Calculated properties

According to r²SCAN, Pb₂SSnTe₂ (space group P3m1) (external pressure of 3 GPa) has a mean atomic volume of 29.4 A^3/atom. At the HSE06+D3(BJ) level, As2Se3 (space group C2/m) (-3% uniaxial strain along [100]) shows a mean atomic volume of 21.8 A^3/atom. As measured, unstrained As2Se3 (C2/m) has a volume of 23.13 Å³/atom (diffraction). At the LDA level, NiSiZr (space group P6₃mc) shows a formation energy of -0.93 eV/atom. According to HSE, tungstic oxide (WO₃) (space group P2₁/c) (remark: doubtful) has a calculated direct band gap of 2.999 eV. Experiment gives WO3 (monoclinic, P21/c) a band gap of 2.8 eV. At the rVV10 level, Bi4Se4ICl3 (space group Cm) shows a bulk modulus B of 25 GPa. At the LAK level, cupric sulfide (CuS) (space group Pmmn) shows a DOS within ~0.2 eV of E_F of 0.921 states/eV per atom and an average Fermi velocity of 3.422 10⁵ m/s. According to LDA, ordered KCaP₀.₅As₀.₅ (space group P4mm) (remark: doubtful: it includes the strain energy of another functional's geometry) has a formation energy of -0.86 eV/atom. According to r²SCAN, PbRh₂Sn₃ (space group Fmm2) (external pressure of 6 GPa) has a lowest zone-center optical phonon frequency (negative if imaginary) of 88.19 cm^-1. At the BEEF-vdW level, ordered Al₀.₅In₀.₅P₀.₂₅As₀.₂₅Sb₀.₅ (space group Cm) (under uniaxial strain of -1.5% in the [100] direction) shows an E_strain of 1.757 meV/atom and a uniaxial stress (tension positive) of -1.279 GPa. At the PET-MAD-S 1.6 (machine-learned potential) level, CuMoTi (space group P4/nmm) (+0.75% (100) biaxial strain) shows an E_strain of 1.159 meV/atom and a mean in-plane stress (negative in compression) of 1.713 GPa. At the GGA-PBEsol level, ordered Ba₀.₅Sr₀.₅Ca₂P₂ (space group C2/m) shows a Hill shear modulus of 23.38 GPa, an E_VRH of 59.38 GPa, a maximum zone-centre phonon frequency ω_max of the modelled cell of 267.3 cm^-1, a mixing energy relative to BaCa₂P₂ and SrCa₂P₂ in the P-3m1 structure of 5.335 meV/atom, a ν_VRH of 0.270 and an isotropic aggregate V_P of 5.027 km/s. According to PET-OMat-S (machine-learned potential), ordered Ba₀.₅Sr₀.₅FeO₃ (space group Fm-3m) has a speed of sound (shear waves, polycrystal) of 3.744 km/s and an elastic-constant Debye temperature T_D of 531.7 K. At the MACE-MPA-0 (machine-learned potential) level, Cs4Zn4AsP3 (space group Imm2) shows a formation energy of -0.42 eV/atom. At the SevenNet-0 (machine-learned potential) level, Al₄SiZn (space group I4₁/amd) shows a formation energy of 0.05 eV/atom. At the GGA-PBEsol level, YIn2S3 (space group P-3m1) (on the lattice of YSc2S3) shows a DOS within ~0.2 eV of E_F of 0.520 states/eV per atom. At the LDA level, ordered AlP₀.₂₅As₀.₅Sb₀.₂₅ (space group P-4m2) shows an effective mass of electrons of 0.29 m_0.